formula  space group  system  functional  remark  result  experiment
wurtzite BeO  P63mc  +2.25% shear strain between [0001] and [11-20]  hybrid DFT (HSE06)  -  computed minimum direct band gap 9.465 eV  unstrained BeO (P63mc): band gap = 10.6 eV
SnSb2Te4  -  nanosheet, +1.5% biaxial strain in its plane  HSE06@PBE  -  computed minimum direct band gap 0.964 eV  -
4H-SiC  P63mc  -1.2% biaxial strain in the (0001) plane  GW (G0W0 from PBE)  -  computed minimum direct band gap 4.291 eV  unstrained SiC (3C, F-43m): smallest direct gap = 6.0 eV (298 K)
Hf3ZrO8  P-4m2  -  r2SCAN+rVV10  -  computed minimum direct band gap 4.950 eV  -
BaPbTi2O6  Fm-3m  -  LAK  -  computed minimum direct band gap 2.330 eV  -
SnSiO4  F222  -3% biaxial strain in the (001) plane  DFT (PBE)  -  computed minimum direct band gap 2.360 eV  -
SrAgSBr  P4/nmm  -  HSE06@PBE  -  computed minimum direct band gap 2.470 eV  -
Mo2SSe2Te  P3m1  +1% biaxial strain in the (0001) plane  PBE0@PBE  -  computed minimum direct band gap 1.864 eV  -
GeSi4C5  P3m1  -0.5% biaxial strain in the (0001) plane  HSE06@PBE  -  computed minimum direct band gap 3.796 eV  -
SbInSe2Te  -  nanosheet  HSE06@PBE  -  computed minimum direct band gap 0.678 eV  -
Al3V3N8  Pm  -  hybrid DFT (HSE06)  -  computed minimum direct band gap 1.629 eV  -
WMoO6  Pm  -1.5% biaxial strain in the (001) plane  revPBE  -  computed minimum direct band gap 2.088 eV  -
Pb3ZrTi2O9  Cmmm  at 5 GPa  hybrid DFT (HSE06)  -  computed minimum direct band gap 3.295 eV  -
α-VSO5  -  spins alternating (100) planes  B3LYP  -  computed minimum direct band gap 4.009 eV; maximum local spin moment 1.028 μB  -
MgSiNSb  P3m1  +2% uniaxial strain along [0001]  TASK  -  computed minimum direct band gap 1.228 eV  -
InAl3B2N6  P3m1  -  GW (G0W0 from PBE)  -  computed minimum direct band gap 2.021 eV  -
La3AlO6  R32  -  DFT (PBEsol)  -  computed minimum direct band gap 3.588 eV  -
MoSe2  -  nanosheet  GFN1-xTB (tight binding)  -  computed minimum direct band gap 1.302 eV  -
BaSrZr2O6  P4/mmm  on the lattice of BaSrTi2O6  DFT (PBE)  -  computed minimum direct band gap 3.533 eV  -
rock-salt SrTe  -  -  r2SCAN+D3(BJ)  -  computed minimum direct band gap 2.890 eV  smallest direct gap = 3.6 eV (optical spectroscopy)
Hf3TiO8  Pmm2  -  HSE06+D3(BJ)  -  computed minimum direct band gap 4.349 eV  -
Al2PCl2Br  P2/m  +1.5% shear strain between [001] and [010]  PBE+D3(BJ)  doubtful: the cell may not be fully relaxed  computed minimum direct band gap 1.927 eV  -
Al3GaSb2As2  Cmm2  -  HSE06@PBE  -  computed minimum direct band gap 1.097 eV  -
GaSe  C2/m  -  DFT-LDA  -  computed minimum direct band gap 1.271 eV  GaSe (ε, P-6m2): smallest direct gap = 2.13 eV (single crystal, 4.2 K, magneto-optical absorption)
WMoTe4  P-6m2  +1.5% biaxial strain in the (0001) plane  HSE06@PBE  -  computed minimum direct band gap 1.336 eV  -
ZnSO4  F-43m  -  PBEsol+D3  -  computed minimum direct band gap 4.466 eV  -
vacancy-ordered double perovskite Cs2SnCl6  Fm-3m  -2% biaxial strain in the (001) plane  HSE06@PBE  -  computed minimum direct band gap 3.861 eV  unstrained Cs2SnCl6 (vacancy-ordered double perovskite, Fm-3m): band gap = 3.9 eV
NaLiBi2O6  R3  on the lattice of NaLiNb2O6  DFT (PBE)  -  computed minimum direct band gap 1.119 eV  -
Al4P3As  R3m  -2% uniaxial strain along [1-100]  r2SCAN+D3(BJ)  -  computed minimum direct band gap 2.530 eV  -
GeZrO4  Pmn21  -  DFT (PBEsol)  -  computed minimum direct band gap 1.961 eV  -
alpha-LiGaO2  R-3m  -  WC  -  computed minimum direct band gap 4.173 eV  LiGaO2 (Pna21): band gap = 5.2 eV
ZrHfSiO6  P2  -  DFT (r2SCAN)  -  computed minimum direct band gap 5.353 eV  -